Simulation summary

## Cu₃Ge₂Mg₂ in C2/m
r2SCAN meta-GGA results
nearest-neighbour bond length d(Cu–Ge): 2.49 angstrom
nearest-neighbour bond length d(Mg–Cu): 2.77 angstrom

## Ir₂MoNi in I4/mmm
r2SCAN meta-GGA results
magnitude of m_s(Ni) with SOC: 0.00 μB
total spin magnetic moment with spin-orbit coupling: 0.00 μB per formula unit

## ordered Ta₀.₅Nb₀.₅PdB in Amm2
r2SCAN meta-GGA results
N_5d(E_F) of Ta in states/(eV·Ta atom): 0.68
N_4d(E_F) of Nb in states/(eV·Nb atom): 0.83
N_4d(E_F) of Pd in states/(eV·Pd atom): 0.26
N_2p(E_F) of B in states/(eV·B atom): 0.074

## IK₅O₆ in C2/m
r2SCAN shifted to the HSE06 gap results
refractive index at 589 nm in a direction 5° from the a axis: 1.68
refractive index n_b at 589 nm: 1.69
refractive index at 589 nm for light polarized nearly perpendicular to the ab plane: 1.70

## Fe₂O₁₁V₃Zn in P1̄
r2SCAN+U results
average QTAIM charge of Zn: 1.45 e
average QTAIM charge of Fe: 1.77 e
average QTAIM charge of V: 2.32 e
average QTAIM charge of O: -1.09 e

## NaAgCd2Cl6 in C2/c
r2SCAN+rVV10 results
Bader volume averaged over Na sites: 9.2 Å³
Bader volume averaged over Ag sites: 19.2 Å³
Bader volume averaged over Cd sites: 19.8 Å³
Bader volume averaged over Cl sites: 31.5 Å³

## Cs3SnGe2Cl9 in P-3m1
HSE06 hybrid DFT results
calculated VBM–CBM gap: 1.22 eV

## (C₆H₁₂N₁₀)Cl₂ in P1̄
r2SCAN+rVV10 results
volume: 10.0 Å3/atom
measured: volume 10.28 Å³/atom (173 K, diffraction)